First-principles data

With DFT-r2SCAN, we obtain for In₂GaPSb₂ (space group I-4m2) (uniaxial [001] strain of +2%, laterally clamped) (remark: without LO-TO splitting) a highest phonon wavenumber at q = 0 (without LO–TO splitting) of 283 cm^-1.
With CHGNet 0.3.0+D3(BJ) (machine-learned potential), we obtain for WSSe (space group P-3m1) (uniaxial strain ∥ [11-20]: -0.75%) (remark: without LO-TO splitting) a highest phonon wavenumber at q = 0 (without LO–TO splitting) of 386 cm^-1. In experiments on WSSe (P3m1), the highest zone-centre phonon is 422 cm⁻¹ (film, 1 layer, 10 K, Raman).
With DFT-PBE, we obtain for Sc₂GeSiO₇ (space group Cm) (pressure: 8 GPa) (remark: without LO-TO splitting) a highest phonon wavenumber at q = 0 (without LO–TO splitting) of 1084 cm^-1.
With SevenNet-l3i5 (machine-learned potential), we obtain for intermetallic Ni₃Zn (space group Pm-3m) (remark: without LO-TO splitting) a highest phonon wavenumber at q = 0 (without LO–TO splitting) of 261 cm^-1.